{"compound": "BaRhBiO6", "space_group": "P-31c", "method": "DFT-r2SCAN", "a-axis lattice constant [angstrom]": 5.439, "cell length c [angstrom]": 11.41, "ρ [g/cc]": 6.192, "average distance from each atom to its closest neighbor [angstrom]": 2.056}
{"compound": "C10H16N2Se2", "space_group": "P-1", "system": "at 1 GPa", "method": "HSE06+D3", "a-axis lattice constant [angstrom]": 5.716, "cell parameter along the b axis [angstrom]": 7.790, "cell length c [angstrom]": 7.074, "ρ [g/cc]": 1.831, "average distance from each atom to its closest neighbor [angstrom]": 1.154, "Se-site bond distance averaged over the first neighbor shell [angstrom]": 1.899}
{"compound": "K2MnI6", "space_group": "Fm-3m", "method": "DFT-r2SCAN", "a-axis lattice constant [angstrom]": 11.23, "ρ [g/cc]": 4.195, "average distance from each atom to its closest neighbor [angstrom]": 2.997}
{"compound": "VMnIrRh", "space_group": "Pmmm", "system": "+3% isotropic strain within the (001) plane", "method": "DFT-PBEsol", "remark": "doubtful", "a-axis lattice constant [angstrom]": 3.731, "cell parameter along the b axis [angstrom]": 3.882, "cell length c [angstrom]": 3.671, "ρ [g/cc]": 12.52, "average distance from each atom to its closest neighbor [angstrom]": 2.617, "shortest bond length from Mn to its first coordination sphere [angstrom]": 2.617}
{"compound": "alpha-rhombohedral B", "system": "ε_[11-20] = -1.6%, uniaxial", "method": "DFT-HSE06", "a-axis lattice constant [angstrom]": 4.870, "cell length c [angstrom]": 12.51, "ρ [g/cc]": 2.540, "average distance from each atom to its closest neighbor [angstrom]": 1.711, "shortest bond length from B to its first coordination sphere [angstrom]": 1.663, "maximum first-shell B–neighbour separation r_max [angstrom]": 1.998, "experimental value": "unstrained B (R-3m): a = 4.916, c = 12.575 Å (powder X-ray diffraction); unstrained B (β-rhombohedral, R-3m): density = 2.3 g/cm³ (single crystal, X-ray density, X-ray diffraction)"}
{"compound": "MoPd4", "space_group": "I4/m", "method": "DFT-r2SCAN", "a-axis lattice constant [angstrom]": 6.215, "cell length c [angstrom]": 3.849, "ρ [g/cc]": 11.65, "average distance from each atom to its closest neighbor [angstrom]": 2.721}
{"compound": "Ag3AsO3", "space_group": "R3c", "system": "-0.75% isotropic strain within the (0001) plane", "method": "DFT-r2SCAN", "a-axis lattice constant [angstrom]": 8.009, "cell length c [angstrom]": 10.65, "ρ [g/cc]": 7.518, "average distance from each atom to its closest neighbor [angstrom]": 1.979, "shortest bond length from Ag to its first coordination sphere [angstrom]": 2.270, "maximum first-shell Ag–neighbour separation r_max [angstrom]": 2.517}
{"compound": "ordered Ti2Mo0.5W0.5SeTe5", "space_group": "Cm", "method": "r2SCAN+rVV10", "a-axis lattice constant [angstrom]": 13.88, "cell parameter along the b axis [angstrom]": 10.91, "cell length c [angstrom]": 6.286, "ρ [g/cc]": 6.740, "average distance from each atom to its closest neighbor [angstrom]": 2.652, "interaxial angle β in the conventional cell [°]": 99.48}
{"compound": "NaRuBiSbO6", "space_group": "R3", "system": "-1.2% biaxial strain in the (0001) plane", "method": "DFT-r2SCAN", "a-axis lattice constant [angstrom]": 5.365, "cell length c [angstrom]": 15.66, "ρ [g/cc]": 7.031, "average distance from each atom to its closest neighbor [angstrom]": 2.062, "shortest bond length from Na to its first coordination sphere [angstrom]": 2.242, "maximum first-shell Na–neighbour separation r_max [angstrom]": 2.242}
{"compound": "LiFeHfTiO6", "space_group": "R3", "method": "DFT-HSE06", "a-axis lattice constant [angstrom]": 5.170, "cell length c [angstrom]": 13.84, "ρ [g/cc]": 5.989, "average distance from each atom to its closest neighbor [angstrom]": 1.941}
{"compound": "C20H18", "space_group": "C2", "method": "r2SCAN+D3(BJ)", "a-axis lattice constant [angstrom]": 11.90, "cell parameter along the b axis [angstrom]": 4.469, "cell length c [angstrom]": 13.32, "ρ [g/cc]": 1.295, "average distance from each atom to its closest neighbor [angstrom]": 1.117, "interaxial angle β in the conventional cell [°]": 110.7, "experimental value": "a = 12.057, b = 4.742, c = 13.08 Å (single crystal, 130 K, single-crystal X-ray diffraction, on the paper's own axes)"}
{"compound": "kesterite Cu2ZnGeTe4", "system": "ε_[001] = +1%, uniaxial", "method": "DFT-r2SCAN", "a-axis lattice constant [angstrom]": 6.002, "cell length c [angstrom]": 12.11, "ρ [g/cc]": 5.904, "average distance from each atom to its closest neighbor [angstrom]": 2.582, "shortest bond length from Te to its first coordination sphere [angstrom]": 2.558, "maximum first-shell Te–neighbour separation r_max [angstrom]": 2.649, "experimental value": "unstrained Cu2ZnGeTe4 (stannite, I-42m): density = 6.067 g/cm³ (300 K, X-ray)"}